Computed values

Task: estimate the vdW-DF3-opt2 result for KEuGeS₄ (P2₁).
Answer: net magnetic moment μ 0.88 μ_B/atom

Task: estimate the PBEsol result for ilmenite-type MnTiO₃ (remark: in its own antiferromagnetic order).
Answer: net magnetic moment μ 0.00 μ_B/atom

Task: estimate the optB88-vdW result for SrMn₂As₂ (P3̄m1) (remark: in its own antiferromagnetic order).
Answer: net magnetic moment μ 0.00 μ_B/atom

Q: What does HSE06 give for Rh₂Si (Pnma)?
A: The net magnetic moment μ is 0.00 μ_B/atom.

Task: estimate the PBE+D3 result for GdMnO3 (Pnma).
Answer: net magnetic moment μ 0.60 μ_B/atom

Q: What does vdW-DF2 give for rock-salt EuSe?
A: The net magnetic moment μ is 3.50 μ_B/atom.
Experimentally, EuSe (Fm-3m) has a saturation moment per atom of 3.35 μB (NaCl type, 0 K, ferromagnetic state in applied field).

Q: What does r2SCAN+rVV10 give for rutile-type IrO₂?
A: The net magnetic moment μ is 0.00 μ_B/atom.

Q: What does PBE+U give for CdI2-type NiTe₂?
A: The net magnetic moment μ is 0.29 μ_B/atom.

Q: What does r2SCAN+D4 give for tetragonal Fe₂B (I4/mcm)?
A: The net magnetic moment μ is 1.53 μ_B/atom.
In experiments on it, the saturation moment per atom is 1.27 μB (extrapolated to 0 K).

Q: What does r2SCAN+rVV10 give for pyrite FeS2 (Pa-3)?
A: The net magnetic moment μ is 0.00 μ_B/atom.

Task: estimate the PBE+U result for yttrium iron garnet (Y₃Fe₅O₁₂).
Answer: net magnetic moment μ 0.25 μ_B/atom
As measured, it has a saturation moment per atom of 0.25 μB (garnet, single crystal, 5.5 K, vibrating sample magnetometry).

Q: What does MS2 give for B2 LuIr (Pm3̄m)?
A: The net magnetic moment μ is 0.00 μ_B/atom.

Task: estimate the MS2 result for helvite (Be₃Mn₄Si₃O₁₂S) (remark: in its own antiferromagnetic order).
Answer: net magnetic moment μ 0.00 μ_B/atom

Q: What does HSE06+D3 give for orthorhombic LuFeO3 (Pnma) (remark: in its own antiferromagnetic order)?
A: The net magnetic moment μ is 0.00 μ_B/atom.
As measured, it has a saturation moment per atom of 0.0108 μB (orthoferrite, in a saturating field, weak ferromagnetic moment of canted antiferromagnet).

Q: What does vdW-DF-cx give for GdAl₂ (Fd3̄m)?
A: The net magnetic moment μ is 2.46 μ_B/atom.
Experimentally, GdAl2 (Fd-3m) has a saturation moment per atom of 2.37 μB.

Q: What does LDA give for EuGa₂Se₄ (Fddd)?
A: The net magnetic moment μ is 0.00 μ_B/atom.

Task: estimate the vdW-DF-cx result for CeMoO₄Cl (Pc).
Answer: net magnetic moment μ 0.11 μ_B/atom

Task: estimate the LDA result for MnSiO₃ clinopyroxene (remark: in its own antiferromagnetic order).
Answer: net magnetic moment μ 0.00 μ_B/atom

Q: What does HSE06 give for BaV₆O₁₁ (P6₃/mmc)?
A: The net magnetic moment μ is 0.56 μ_B/atom.

Task: estimate the revTPSS result for rhombohedral TiF₃ (R3̄c).
Answer: net magnetic moment μ 0.25 μ_B/atom

Q: What does HSE06 give for LaRu4P12 (Im-3)?
A: The net magnetic moment μ is 0.00 μ_B/atom.

Q: What does r2SCAN0 give for Ba₂GdInSe₅ (Cmc2₁) (remark: in its own antiferromagnetic order)?
A: The net magnetic moment μ is 0.00 μ_B/atom.

Task: estimate the rev-vdW-DF2 result for W₁₀O₂₉ (P2/m).
Answer: net magnetic moment μ 0.00 μ_B/atom

Q: What does r2SCAN+D4 give for Mo (Im-3m)?
A: The net magnetic moment μ is 0.00 μ_B/atom.